{"compound": "trigonal La2O2Se", "space_group": "#164", "system": "+1.5% uniaxial strain along [0001]", "method": "HSE06@PBE", "calculated band gap [eV]": 3.42}
{"compound": "tetragonal Zr2TiC3", "space_group": "#139", "method": "PBEsol", "calculated band gap [eV]": 0.00}
{"compound": "AlAs", "system": "-0.5% uniaxial strain along [111]", "method": "PBEsol+D3(BJ)+SOC", "calculated band gap [eV]": 1.20, "measured": "unstrained AlAs (zinc blende, F-43m): band gap = 2.2 eV (300 K)"}
{"compound": "diamond cubic Si", "space_group": "Fd-3m", "method": "PBEsol", "calculated band gap [eV]": 0.47, "measured": "band gap = 1.12 eV (diamond cubic, 300 K, absorptance spectroscopy with Tauc analysis)"}
{"compound": "rhombohedral TiTaC", "space_group": "#160", "method": "PBEsol", "calculated band gap [eV]": 0.00}
{"compound": "cubic Rb2NiF6", "space_group": "#225", "method": "HSEsol", "calculated band gap [eV]": 4.40}
{"compound": "galena (PbS)", "system": "+3.6% biaxial strain in the (001) plane", "method": "B3LYP", "calculated band gap [eV]": 1.62, "measured": "unstrained PbS (Fm-3m): band gap = 0.4 eV (bulk)"}
{"compound": "zinc blende GaN", "method": "HSE06@PBE", "calculated band gap [eV]": 3.03, "measured": "band gap = 3.3 eV (zincblende, direct)"}
{"compound": "6H-SiC", "system": "+3% uniaxial strain along [0001]", "method": "PBE0@PBE", "calculated band gap [eV]": 3.42, "measured": "unstrained SiC (6H, P63mc): band gap = 3.02 eV (low temperature)"}
{"compound": "trigonal ordered Sc0.5Ga0.5N", "space_group": "#156", "system": "-1.5% biaxial strain in the (0001) plane", "method": "PBE", "calculated band gap [eV]": 2.25}
{"compound": "Ru3OsAl8", "space_group": "Immm", "method": "PBEsol", "calculated band gap [eV]": 0.00}
{"compound": "tetragonal GaAl2P3", "space_group": "#119", "method": "HSE06@PBE", "calculated band gap [eV]": 2.27}
{"compound": "α-quartz SiO2", "space_group": "#152", "method": "GW (G₀W₀@PBE)", "calculated band gap [eV]": 8.83, "measured": "band gap = 8.9 eV (hexagonal, direct)"}
{"compound": "trigonal HgMg2S3", "space_group": "#156", "method": "WC", "calculated band gap [eV]": 1.01}
{"compound": "cubic Na2O", "space_group": "#225", "method": "GW (G₀W₀@PBE)", "calculated band gap [eV]": 3.67}
{"compound": "cubic TlCl", "space_group": "#225", "system": "on the lattice of CsCl", "method": "r²SCAN", "calculated band gap [eV]": 3.36, "measured": "unstrained TlCl (CsCl structure, Pm-3m): band gap = 3.25 eV (4.2 K, indirect, X6+ to R6-)"}